Calculated properties

With PET-OMat-S (machine-learned potential), we obtain for Co4 Fe1 [P-3m1, No. 164] a c44 of 53.17 GPa, a polycrystalline Poisson's ratio ν (Hill average) of 0.074, a v_L (polycrystal) of 4.003 km s⁻¹, an isotropic aggregate V_S of 2.715 km s⁻¹ and a Debye temperature from elastic constants of 397.1 K.

Calculations on Al2 Cu3 Ni3 [P3m1, No. 156] with PET-OMat-S (machine-learned potential) yield a c44 of 57.45 GPa and a polycrystalline Poisson's ratio ν (Hill average) of 0.323.

Calculations on Au1 I2 Rb3 [I4/mmm, No. 139] with PET-MAD-S 1.6+D3(BJ) (machine-learned potential) yield a c44 of 2.56 GPa, a polycrystalline Poisson's ratio ν (Hill average) of 0.276, a v_L (polycrystal) of 2.118 km s⁻¹, an isotropic aggregate V_S of 1.179 km s⁻¹ and a Debye temperature from elastic constants of 108.9 K.

Calculations on Co5 Ir1 Ru4 [P3m1, No. 156] with MACE-MPA-0 (machine-learned potential) yield a c44 of 102.2 GPa and a polycrystalline Poisson's ratio ν (Hill average) of 0.283.

As measured, CdS (P63mc) has a Poisson's ratio of 0.364 (isotropic average of measured elastic constants). With PBEsol, we obtain for cadmium sulfide [P4_2/mnm, No. 136] a c44 of 13.12 GPa and a polycrystalline Poisson's ratio ν (Hill average) of 0.410.

With PET-OMat-S (machine-learned potential), we obtain for Co1 Pt1 Zr4 [P4/mcc, No. 124] a c44 of 32.31 GPa, a polycrystalline Poisson's ratio ν (Hill average) of 0.386, a v_L (polycrystal) of 4.248 km s⁻¹, an isotropic aggregate V_S of 1.833 km s⁻¹ and a Debye temperature from elastic constants of 229.2 K.

With PET-MAD-S 1.6 (machine-learned potential), we obtain for Ga1 Pt5 Zn4 [P4/mmm, No. 123] a c44 of 71.53 GPa, a polycrystalline Poisson's ratio ν (Hill average) of 0.353, a v_L (polycrystal) of 4.092 km s⁻¹, an isotropic aggregate V_S of 1.949 km s⁻¹ and a Debye temperature from elastic constants of 268.9 K.

Calculations on As1 Rh2 Si1 Sr1 [I4mm, No. 107] with SevenNet-0 (machine-learned potential) yield a c44 of 28.34 GPa, a polycrystalline Poisson's ratio ν (Hill average) of 0.366, a v_L (polycrystal) of 4.349 km s⁻¹, an isotropic aggregate V_S of 2.001 km s⁻¹ and a Debye temperature from elastic constants of 253.4 K.

With PBEsol, we obtain for Ba3SrNb2O9 [P-3m1] a c44 of 52.24 GPa, a polycrystalline Poisson's ratio ν (Hill average) of 0.269, a v_L (polycrystal) of 5.262 km s⁻¹, an isotropic aggregate V_S of 2.958 km s⁻¹ and a Debye temperature from elastic constants of 393.2 K.

Calculations on Al1 Fe3 V2 [P4/mmm, No. 123] with PET-OMat-S (machine-learned potential) yield a c44 of 98.54 GPa, a polycrystalline Poisson's ratio ν (Hill average) of 0.287, a v_L (polycrystal) of 6.653 km s⁻¹, an isotropic aggregate V_S of 3.635 km s⁻¹ and a Debye temperature from elastic constants of 530.5 K.

With PBEsol, we obtain for BaLaAsSe [R3m] a c44 of 39.49 GPa, a polycrystalline Poisson's ratio ν (Hill average) of 0.257, a v_L (polycrystal) of 4.059 km s⁻¹, an isotropic aggregate V_S of 2.322 km s⁻¹ and a Debye temperature from elastic constants of 242.6 K.

With PET-MAD-S 1.6 (machine-learned potential), we obtain for La3 Zn2 [I4/mmm, No. 139] a c44 of 20.27 GPa, a polycrystalline Poisson's ratio ν (Hill average) of 0.331, a v_L (polycrystal) of 2.832 km s⁻¹, an isotropic aggregate V_S of 1.424 km s⁻¹ and a Debye temperature from elastic constants of 155.4 K.

With PBEsol, we obtain for Bi2 Cs1 Na5 [P3m1, No. 156] a c44 of 4.61 GPa, a polycrystalline Poisson's ratio ν (Hill average) of 0.261, a v_L (polycrystal) of 2.410 km s⁻¹, an isotropic aggregate V_S of 1.370 km s⁻¹ and a Debye temperature from elastic constants of 136.9 K.

With PET-OMAD-S (machine-learned potential), we obtain for Br4 In1 K3 [I4/mmm, No. 139] a c44 of 3.96 GPa, a polycrystalline Poisson's ratio ν (Hill average) of 0.305, a v_L (polycrystal) of 2.826 km s⁻¹, an isotropic aggregate V_S of 1.497 km s⁻¹ and a Debye temperature from elastic constants of 152.6 K.

With SevenNet-0 (machine-learned potential), we obtain for Cs2 O3 Sn2 [R-3m, No. 166] a c44 of 5.32 GPa and a polycrystalline Poisson's ratio ν (Hill average) of 0.223.

Calculations on Al2 Si1 Te1 [I-42d, No. 122] with HSE06 yield a c44 of 41.20 GPa, a polycrystalline Poisson's ratio ν (Hill average) of 0.262, a v_L (polycrystal) of 5.569 km s⁻¹, an isotropic aggregate V_S of 3.161 km s⁻¹ and a Debye temperature from elastic constants of 351.8 K.